Calculations on fcc molybdenum with PET-OMat-S (machine-learned potential) yield a volume per atom of 16 A^3/atom. As measured, Mo (Im-3m) has a volume of 15.57 Å³/atom (diffraction).